Computed values

| Formula | Symmetry | Case | experimental value | Functional | Remark | net magnetization [μ_B/atom] |
|---|---|---|---|---|---|---|
| Fe2AsBr | P-6m2 | spins ferromagnetic | - | revTPSS | - | 0.97 |
| SmO | Fm-3m | at 12 GPa | - | DFT (PBE) | - | 2.90 |
| LiScNi2O4 | P4/nmm | - | - | PBE+U | - | 0.00 |
| Rb2TlCr3F12 | R-3m | - | - | PBE+U | - | 0.50 |
| Ca2FeMoSb4 | P-4m2 | at 6 GPa | - | revTPSS | - | 0.32 |
| Rb5Ni2FeO6 | I-42d | - | - | DFT (r2SCAN) | - | 0.07 |
| ScFe2 | Fd-3m | - | ScFe2 (P63/mmc): saturation moment per atom = 0.7733 μB (powder, 4 K, magnetometry) | vdW-DF-C09 | - | 0.84 |
| Pb2HfRuO6 | P4/mmm | at 6 GPa | - | hybrid DFT (HSE06) | doubtful: the cells may be in different spin or electronic states, so their differences needn't come from the stated change | 0.21 |
| VNbS4 | - | two-dimensional crystal | - | DFT (PBE) | - | 0.29 |
| Pb2FeAsO6 | Fm-3m | at 5 GPa | - | DFT (PBE) | - | 0.50 |
| LuFe6Ge3Si3 | P-6m2 | +2.4% uniaxial strain along [0001], other dimensions held | - | MS2 | - | 0.66 |
| HfTi2MoO8 | Cmmm | - | - | DFT (PBEsol) | - | 0.17 |
| MnCoNi6 | P4/mmm | - | - | DFT (r2SCAN) | - | 1.28 |
| TiCrC2 | P4/mmm | on the lattice of TiNbC2 | - | DFT (LDA) | - | 0.34 |
| Fe9CoPtPd | Pm | +1.6% uniaxial strain along [001] | - | DFT (PBEsol) | - | 2.21 |
| cobalt(IV) oxide | - | two-dimensional crystal, +0.8% uniaxial strain in its plane, at right angles to a shortest lattice vector | - | DFT (PBEsol) | - | 0.33 |
| InCoF4 | P-43m | on the lattice of InTiF4 | - | DFT (PBE) | - | 0.67 |
| gadolinium orthovanadate | I41/amd | +2% biaxial strain in the (110) plane | - | hybrid DFT (HSE06) | - | 1.17 |
| MnCoAs6P2 | P-31c | - | - | DFT (PBE) | - | 0.11 |
| silver chromium dioxide | C2/m | +1.5% biaxial strain in the (010) plane, other dimensions held | - | DFT (PBEsol) | - | 0.00 |
| CoNi2Cu | P4mm | -1% biaxial strain in the (001) plane | - | DFT (PBE) | - | 0.67 |
| Pt4VNb3O13 | R3m | - | - | DFT (r2SCAN) | - | 0.10 |
| La2MnSiO6 | P4/mmm | - | - | optB88-vdW | - | 0.33 |
| Li12ReMoN8 | P-4m2 | - | - | DFT (r2SCAN) | - | 0.05 |
| barium ferroniobate | P4/mmm | - | - | AM05 | not the ground state | 0.40 |
| HfVO4 | R-3m | - | - | TPSS | - | 0.17 |
| NbNi3 | I4/mmm | on the lattice of VNi3 | - | WC | - | 0.00 |
| Sr2RuSnO6 | I4/m | +4.5% uniaxial strain along [110], other dimensions held | - | DFT (PBE) | - | 0.20 |
| Cu3Mn | Pmmm | on the lattice of Cu3Zn | - | DFT (PBE) | - | 0.93 |
| CdMnTi2O6 | R3 | +1.5% biaxial strain in the (0001) plane | - | DFT (LDA) | - | 0.50 |
| Ag6MnNi2O6 | C2/c | - | - | PBE+U | - | 0.00 |
| Eu2Fe17B3 | R-3m | - | - | PBE+U | - | 0.99 |